CHGNet 0.3.0 (machine-learned potential) predicts that Sr$_{2}$HfTiO$_{6}$ (P4/mmm, tetragonal) (biaxially strained by -1.5% in the (100) plane) has a cell volume per atom of 13.0 Å³/atom.
MACE-MPA-0 (machine-learned potential) gives Zn7SnS4Se4 (Cmmm) a cell volume per atom of 19.1 Å³/atom.
PET-OMat-S (machine-learned potential) predicts that CoAl (R-3m) has a cell volume per atom of 12.4 Å³/atom.
PBE gives FeCuZnAl (P4mm) (at 8 GPa) a cell volume per atom of 12.2 Å³/atom.
rigid-ion Morse (force field) gives GeSiO$_{4}$ (P2$_{1}$/c, monoclinic) (-1.5% strain applied along the [001] axis) a cell volume per atom of 8.8 Å³/atom.
SevenNet-l3i5 (machine-learned potential) gives Pd$_{3}$GaBiS$_{2}$ (R$\bar{3}$m, rhombohedral) a cell volume per atom of 19.2 Å³/atom.
LDA predicts that B$_{4}$N$_{3}$Sb (Pmm2, orthorhombic) has a cell volume per atom of 13.0 Å³/atom.
AM05 gives Ge$_{3}$Si$_{2}$C (P3m1, trigonal) (biaxially strained by -0.5% in the (0001) plane) a cell volume per atom of 18.2 Å³/atom.
LDA predicts that ZnMnTe$_{2}$ (Pmmm, orthorhombic) (biaxially strained by +0.75% in the (010) plane) has a cell volume per atom of 21.8 Å³/atom.
PBE predicts that V$_{4}$CN$_{3}$ (P3m1, trigonal) (-1.5% strain applied along the [11$\bar{2}$0] axis) has a cell volume per atom of 10.9 Å³/atom.
MACE-MPA-0 (machine-learned potential) predicts that Ag$_{5}$In$_{3}$Sb$_{4}$ (Pmm2, orthorhombic) has a cell volume per atom of 24.4 Å³/atom.
Experiment gives H3AlO3 (P21/c) a volume of 7.39 Å³/atom (diffraction). MACE-MPA-0 (machine-learned potential) predicts that delta-H$_{3}$AlO$_{3}$ has a cell volume per atom of 6.9 Å³/atom.
PET-OMAD-S (machine-learned potential) predicts that Zn$_{7}$SeTe$_{6}$ (R$\bar{3}$m, rhombohedral) has a cell volume per atom of 22.0 Å³/atom.
GFN1-xTB (tight binding) predicts that orthorhombic ReMo3S8 (No. 25) ((010) biaxial strain, ε = -1%) (remark: doubtful: it relaxed to a cell whose proportions differ from the given one's by over 8%) has a cell volume per atom of 17.4 Å³/atom.
PBE+D3(BJ) gives Re$_{2}$SSe$_{3}$ (P$\bar{3}$m1, trigonal) a cell volume per atom of 18.4 Å³/atom.
r²SCAN predicts that Si$_{8}$C$_{5}$Ge$_{3}$ (Pm, monoclinic) (at p = 5 GPa) has a cell volume per atom of 13.0 Å³/atom.
PET-OMAD-S (machine-learned potential) predicts that Zn$_{5}$S$_{3}$SeTe (Imm2, orthorhombic) (biaxially strained by -1% in the (001) plane) has a cell volume per atom of 21.3 Å³/atom.
PET-OMat-S (machine-learned potential) gives MgZnO$_{2}$ (P4/mmm, tetragonal) (+3% strain applied along the [110] axis) a cell volume per atom of 10.1 Å³/atom.
In the lab, MgPb2TeO6 (Fm-3m) shows a volume of 12.79 Å³/atom (diffraction). SevenNet-l3i5 (machine-learned potential) gives double perovskite MgPb$_{2}$TeO$_{6}$ (Fm$\bar{3}$m, cubic) a cell volume per atom of 13.2 Å³/atom.
In experiments on WC (P-6m2), the volume is 10.32 Å³/atom (diffraction). PBEsol gives WC (P6$_{3}$mc, hexagonal) a cell volume per atom of 12.5 Å³/atom.
PBE predicts that MgZn$_{2}$O$_{3}$ (P6$_{3}$mc, hexagonal) has a cell volume per atom of 12.3 Å³/atom.
PET-OMat-S (machine-learned potential) gives hexagonal CuMgO2 (No. 187) ((0001) biaxial strain, ε = +1%) a cell volume per atom of 11.3 Å³/atom.
MACE-MPA-0 (machine-learned potential) predicts that Cd$_{2}$SSe (P3m1, trigonal) (P3m1 ordered phase, 50% dissimilar pairs) has a cell volume per atom of 28.2 Å³/atom.
Measurements on unstrained SrMnO3 (P63/mmc) find a volume of 11.64 Å³/atom (diffraction). CHGNet 0.3.0 (machine-learned potential) gives hexagonal SrMnO$_{3}$ (P6$_{3}$/mmc, hexagonal) (+2.4% strain applied along the [1$\bar{1}$00] axis) (remark: not the ground state) a cell volume per atom of 12.4 Å³/atom.
rev-vdW-DF2 predicts that HfZrSe$_{2}$Te$_{2}$ (P$\bar{3}$m1, trigonal) (biaxially strained by -1.5% in the (0001) plane) has a cell volume per atom of 26.8 Å³/atom.
PBEsol predicts that Pd$_{3}$Ni$_{3}$GeSi$_{2}$ (P$\bar{6}$, hexagonal) (at p = 4 GPa) has a cell volume per atom of 12.4 Å³/atom.
SevenNet-0 (machine-learned potential) gives CdZnSSe (Pmm2, orthorhombic) a cell volume per atom of 24.8 Å³/atom.
PBEsol gives Sn$_{2}$Ge$_{3}$SiN$_{8}$ (Cm, monoclinic) (-2.4% strain applied along the [001] axis) a cell volume per atom of 10.6 Å³/atom.
PBEsol predicts that CuFeRh$_{2}$F$_{12}$ (P$\bar{1}$, triclinic) has a cell volume per atom of 11.7 Å³/atom.
MACE-MPA-0+D3(BJ) (machine-learned potential) predicts that MgZn$_{3}$S$_{4}$ (P3m1, trigonal) (biaxially strained by +2% in the (0001) plane) has a cell volume per atom of 20.7 Å³/atom.
Experimentally, unstrained ZrNCl (R-3m) has a volume of 17.29 Å³/atom (diffraction). rev-vdW-DF2 gives ZrNCl (R-3m) (-1.5% biaxial strain in the (0001) plane) a cell volume per atom of 17.0 Å³/atom.
r²SCAN gives ScInN$_{2}$ (R$\bar{3}$m, rhombohedral) (biaxially strained by -1% in the (0001) plane) a cell volume per atom of 11.8 Å³/atom.